DFT results

According to r²SCAN+U, FrFeSn2O6 [P-1] has an atomic volume of 18.7 Å³/atom.
At the r²SCAN+D4 level, HO2Rh [Pmn2_1] shows an atomic volume of 8.2 Å³/atom.
According to r2SCAN, K3Ni2O6 [P1] has an atomic volume of 18.1 Å³/atom.
At the PBE level, GeHfIrZr [Pmmn] shows an atomic volume of 18.8 Å³/atom.
According to r2SCAN, Fe3MgO6 [R3] has an atomic volume of 9.9 Å³/atom.
According to r2SCAN, CoF6LiPd [P-31c] has an atomic volume of 11.0 Å³/atom.
According to r²SCAN+rVV10, CGd2N2O2 [P-3m1] has an atomic volume of 14.4 Å³/atom.
According to PBE+U, Mn(SO4)(OH) [C2/c] has an atomic volume of 11.8 Å³/atom.
According to r²SCAN+rVV10, NaGaBr2Cl2 [Fmm2] has an atomic volume of 28.8 Å³/atom.
According to r2SCAN, MgPd2Sr2 [Immm] has an atomic volume of 25.6 Å³/atom.
According to r2SCAN, Co3Ta2W2 [P6/mmm] has an atomic volume of 13.8 Å³/atom.
According to PBE, Co2FeS6 [Pnnm] has an atomic volume of 14.1 Å³/atom.
Experimentally, MnP (Pnma) has a volume of 12.34 Å³/atom (diffraction). According to PBE, B31 MnP has an atomic volume of 11.9 Å³/atom.
According to r2SCAN, Co4Ge4V5 [P-43m] has an atomic volume of 13.4 Å³/atom.
According to PBE, BFe2Mn [Pnma] has an atomic volume of 9.5 Å³/atom.
According to r2SCAN, Ca4K4Mo2S9 [P-1] has an atomic volume of 25.9 Å³/atom.
When CrCuS2 (R3m) is measured, the volume is 16.20 Å³/atom (4 K, diffraction). At the r2SCAN level, CrCuS2 [R3m] shows an atomic volume of 16.3 Å³/atom.
According to r2SCAN, FeGe2S5 [C222_1] has an atomic volume of 22.1 Å³/atom.
According to r²SCAN+rVV10, Cu3KO2 [P-3m1] has an atomic volume of 17.3 Å³/atom.
According to r²SCAN+D4, AsAuF8 [P-1] has an atomic volume of 14.1 Å³/atom.
At the r2SCAN level, B2C6Ca [Fmm2] shows an atomic volume of 11.4 Å³/atom.
Experimentally, PbSnO3 (Fd-3m) has a volume of 15.39 Å³/atom (diffraction). According to r²SCAN+rVV10, PbSnO3 [R-3] has an atomic volume of 16.4 Å³/atom.
At the r²SCAN0 level, KTaF6 [P312] shows an atomic volume of 19.0 Å³/atom.
According to HSEsol, SbTe3Tl3 [R3m] has an atomic volume of 34.9 Å³/atom.